DFT results

According to vdW-DF2, MgMnCu4Zn2 (P4/mmm) has a calculated band gap of 0.00 eV.
At the r2SCAN+rVV10 level, Sn2BiNbO6 (R3) ([11-20] axis strained uniaxially by +3%) shows a volume of 17.6 Å³ per atom.
At the r²SCAN level, Ti10B5CSi4 (Pm) shows a shortest distance from C to its first shell of neighbours of 2.104 Å and a longest distance from C to its first shell of neighbours of 2.221 Å.
At the rev-vdW-DF2 level, HfVBr6 (P-31m) (120° magnetic spiral) shows a largest spin moment on one atom of 2.418 μB and an energy relative to the parallel start of -49.45 meV per V atom.
At the r²SCAN level, MnCo3Ga2 (P-3m1) shows a volume of 11.6 Å³ per atom.
According to PET-OMat-S (machine-learned potential), Cd3Be5Se4Te4 (R3m) has a shear modulus (Hill average) of 23.97 GPa, a Young's modulus (Hill average) of 61.74 GPa, an elastic constant C11 of 72.97 GPa, an elastic constant C12 of 27.93 GPa, an elastic constant C13 of 31.87 GPa and an elastic constant C33 of 118.8 GPa.
According to HSE, BaSrMgS2I2 (Cmcm) has a volume of 30.9 Å³ per atom.
When PtGe (phase not stated) is measured, the band gap is 0 eV (a metal, no gap). At the optB88-vdW level, platinum monogermanide (P63/mmc) shows a calculated band gap of 0.00 eV.
At the r2SCAN+D3(BJ) level, CuZnAlO3 (P3m1) shows a lattice constant a of 2.882 Å, a lattice constant c of 7.953 Å, a density of 5.920 g/cm³ and a mean distance to the nearest neighbour of 1.981 Å.
According to r²SCAN, DyFe3B2 (P6/mmm) (+4.5% shear strain between [11-20] and [0001]) (remark: doubtful: a reported test of magnetic order or of stability may not show what is said of it) has a net moment of 1.52 μB per atom.
According to GGA-PBEsol, SrAlGeH (P3m1) (+1% biaxial strain parallel to (10-10)) has a volume of 19.1 Å³ per atom.
At the r²SCAN level, Al3B3Sb4As2 (P3m1) (-2.4% biaxial strain parallel to (0001)) shows a volume of 21.0 Å³ per atom.
According to GGA-PBEsol, ordered Ta0.2Nb0.8 (C2/m) has a volume of 17.5 Å³ per atom.
According to HSE, Ti2FeNi9 (P4/mmm) has a density of states within about 0.4 eV of the Fermi level of 0.236 states/eV per atom, a spin polarisation near the Fermi level of -9.37 % and a largest spin moment on one atom of 3.580 μB.
At the HSE level, CaMgSb (I4/mmm) (remark: doubtful: it includes the strain energy of another functional's geometry) shows an energy of formation of -0.82 eV per atom.
Measurements on C20H17N3O3 (P1) at ambient pressure find a volume of 10.45 Å³/atom (293 K, diffraction). At the HSE06+D3(BJ) level, C20H17N3O3 (P1) (under 1.5 GPa) (remark: doubtful: the cell isn't fully relaxed) shows a volume of 8.8 Å³ per atom.